Simulation summary

Task: estimate the DFT (r2SCAN) result for CoCu2Ni (No. 123).
Answer: lowest zone-centre optic mode frequency (negative when imaginary) 172.1 cm⁻¹

Q: What does MACE-MPA-0 (machine-learned potential) give for CdPb6STe6 (No. 160)?
A: The lowest zone-centre optic mode frequency (negative when imaginary) is 15.88 cm⁻¹.

Q: What does rMGGAC give for As4BeCdGe2 (No. 82)?
A: The calculated E_g^dir is 1.447 eV.

Task: estimate the DFT (PBEsol) result for Au2S2Se2SiZn (No. 5) (remark: without LO-TO splitting).
Answer: highest-frequency Γ mode without LO–TO splitting 453 cm⁻¹

Q: What does HISS give for La5Mo2O12Y (No. 1) (remark: not the ground state)?
A: The mean atomic volume is 16 Å³/atom.

Q: What does DFT-LDA give for ordered YP0.25Sb0.75 (No. 65)?
A: The density of states N(E) averaged over approximately E_F ± 0.2 eV is 0.146 states/eV per atom.

Q: What does DFT (PBEsol) give for ordered Mg0.75Cd0.25O (No. 65)?
A: The K_0 is 154 GPa.

Task: estimate the MACE-MPA-0 (machine-learned potential) result for Zr3Ir2NiZnAl2 (Amm2).
Answer: mean atomic volume 17 Å³/atom

Task: estimate the DFT (PBEsol) result for GaInLi2S4 (No. 82).
Answer: hole conductivity effective mass (directional harmonic mean) 0.639 mₑ, polycrystalline shear modulus in the Voigt-Reuss-Hill approximation 18.66 GPa, aggregate Young's modulus Y (VRH) 48.89 GPa, second-order elastic constant C11 56.84 GPa and second-order elastic constant C12 30.81 GPa

Task: estimate the BLYP result for CaO6Pb2Ru (No. 148).
Answer: density of states N(E) averaged over approximately E_F ± 0.2 eV 0.346 states/eV per atom, electron spin polarization in an energy window around E_F 45.39 % and max. atomic spin moment m_s 1.273 μ_B

Q: What does SevenNet-l3i5 (machine-learned potential) give for SnZr3 (No. 221)?
A: The maximum zone-centre vibrational frequency of the computational cell is 145.1 cm⁻¹.

Q: What does DFT-LDA give for GeHf2 (No. 140)?
A: The formation energy from the elements is -0.7 eV/atom.

Task: estimate the rVV10 result for C4N6 (Cmce).
Answer: mean atomic volume 13 Å³/atom
Measurements on C4N6 (Cmce) find a volume of 14.21 Å³/atom (150 K, diffraction).

Q: What does DFT (r2SCAN) give for IrPtW2 (No. 139)?
A: The mean atomic volume is 15 Å³/atom.

Task: estimate the DFT (r2SCAN) result for GaN (No. 36).
Answer: polycrystalline shear modulus in the Voigt-Reuss-Hill approximation 112.9 GPa, aggregate Young's modulus Y (VRH) 284.1 GPa, maximum zone-centre vibrational frequency of the computational cell 696.7 cm⁻¹, Poisson's ratio (Voigt–Reuss–Hill average) 0.259, longitudinal wave velocity of the polycrystalline aggregate 7.550 km/s and transverse acoustic velocity v_T in polycrystalline form 4.309 km/s
In the lab, GaN (P63mc) shows a shear modulus of 118 GPa, a Young's modulus of 295 GPa (nanoindentation), a Poisson's ratio of 0.255 (isotropic average of measured elastic constants) and a transverse speed of sound of 4.44 km/s (from the single-crystal elastic constants). In the lab, GaN (wurtzite, P63mc) shows a longitudinal speed of sound of 8 km/s.

Task: estimate the DFT (r2SCAN) result for Al3IrLa (No. 107) (fixed LaIrGa3 cell).
Answer: calculated VBM–CBM gap 0.0 eV

Q: What does rigid-ion Morse (force field) give for spinel GeNi2O4 (under 12 GPa pressure)?
A: The mean atomic volume is 10 Å³/atom.

Task: estimate the SG4 result for Al7AuCa2 (No. 99).
Answer: calculated VBM–CBM gap 0.0 eV

Task: estimate the hybrid DFT (HSE06) result for β-Mg2O7V2 (+1.6% [100] uniaxial strain).
Answer: calculated E_g^dir 4.312 eV

Task: estimate the DFT (PBEsol) result for Ca4Ag (I4/m).
Answer: lowest zone-centre optic mode frequency (negative when imaginary) 74.77 cm⁻¹

Task: estimate the hybrid DFT (HSE06) result for BaLiP (No. 194).
Answer: calculated VBM–CBM gap 1.7 eV

Q: What does PET-OMat-S (machine-learned potential) give for ordered AlAs0.4Sb0.6 (No. 44)?
A: The lowest zone-centre optic mode frequency (negative when imaginary) is 55.18 cm⁻¹.

Task: estimate the DFT (r2SCAN) result for CdGaInSe2Te2 (No. 5) (under 3 GPa pressure).
Answer: longest Ga bond length in the first coordination shell 2.593 angstrom and volume strain ε_V -7.734 %

Task: estimate the DFT (r2SCAN) result for CdF6LiRb (No. 149) (remark: doubtful: two programs disagree under PBEsol).
Answer: mean distance between the cadmium site and the 6 closest atoms 2.061 angstrom